Calculated properties

According to r2SCAN+rVV10, AuCsS (Cmcm, No. 63) (remark: without LO-TO splitting) has an ω_max(Γ) of 325 cm-1. According to DFT-r2SCAN, SrBr₂O₆ (Cc, No. 9) (remark: without LO-TO splitting) has an ω_max(Γ) of 850 cm-1. At the r2SCAN+U level, CsCoCl₃·2H₂O (Pcca, No. 54) (remark: without LO-TO splitting) shows an ω_max(Γ) of 3544 cm-1. According to DFT-r2SCAN, NaAl(AsO4)F (C2/c) (remark: without LO-TO splitting) has an ω_max(Γ) of 919 cm-1. At the r2SCAN+rVV10 level, beta-MgCl₂ (remark: without LO-TO splitting) shows an ω_max(Γ) of 351 cm-1. According to DFT-r2SCAN, Pt₂CoCr (P4/mmm, No. 123) (remark: without LO-TO splitting) has an ω_max(Γ) of 251 cm-1. At the DFT-r2SCAN level, Ba3Al2Si2 (Immm) (remark: without LO-TO splitting) shows an ω_max(Γ) of 368 cm-1. According to DFT-r2SCAN, TiPdSr₂O₆ (I4/m, No. 87) (remark: has imaginary modes; without LO-TO splitting) has an ω_max(Γ) of 785 cm-1. According to DFT-r2SCAN, Ru3IrO8 (Immm) (remark: without LO-TO splitting) has an ω_max(Γ) of 706 cm-1. According to DFT-r2SCAN, KSb₂PO₁₂S₂ (P1̄, No. 2) (remark: without LO-TO splitting) has an ω_max(Γ) of 1271 cm-1. At the r2SCAN+rVV10 level, MnLa₂BaSe₅ (I4/mcm, No. 140) (remark: without LO-TO splitting) shows an ω_max(Γ) of 279 cm-1. At the DFT-r2SCAN level, MgCaSrF₆ (P3̄1c, No. 163) (remark: without LO-TO splitting) shows an ω_max(Γ) of 510 cm-1. At the r2SCAN+U level, MnAl2TiO6 (R3) (remark: without LO-TO splitting) shows an ω_max(Γ) of 719 cm-1. At the r2SCAN+U level, MoInMgO₄ (Imma, No. 74) (remark: without LO-TO splitting) shows an ω_max(Γ) of 607 cm-1. According to DFT-r2SCAN, Hf6N (P-31m) (remark: without LO-TO splitting) has an ω_max(Γ) of 493 cm-1. According to r2SCAN+rVV10, ZnCs₂I₄ (Pnma, No. 62) (remark: without LO-TO splitting) has an ω_max(Γ) of 189 cm-1. At the DFT-r2SCAN level, full-Heusler Pd₂YSb (remark: has imaginary modes; without LO-TO splitting) shows an ω_max(Γ) of 160 cm-1. According to DFT-r2SCAN, huntite-type YGa3(BO3)4 (R32) (remark: without LO-TO splitting) has an ω_max(Γ) of 1325 cm-1. As measured, YGa3(BO3)4 (R32) has a highest zone-centre phonon of 1330 cm⁻¹ (powder, IR absorption in KBr). According to r2SCAN+U, CrF₃ (P4/mbm, No. 127) (remark: without LO-TO splitting) has an ω_max(Γ) of 658 cm-1. At the r2SCAN+rVV10 level, Ba2BiInSe5 (Cmc21) (remark: without LO-TO splitting) shows an ω_max(Γ) of 237 cm-1. According to DFT-r2SCAN, Rb2S2O3·H2O (C2/m) (remark: has imaginary modes; without LO-TO splitting) has an ω_max(Γ) of 3774 cm-1. At the r2SCAN+U level, WFeMn₂O₆ (P1, No. 1) (remark: without LO-TO splitting) shows an ω_max(Γ) of 785 cm-1. At the DFT-r2SCAN level, Sc₃LaS₆ (P2₁/m, No. 11) (remark: without LO-TO splitting) shows an ω_max(Γ) of 364 cm-1. According to DFT-r2SCAN, InGaO2 (R-3m) (remark: without LO-TO splitting) has an ω_max(Γ) of 640 cm-1.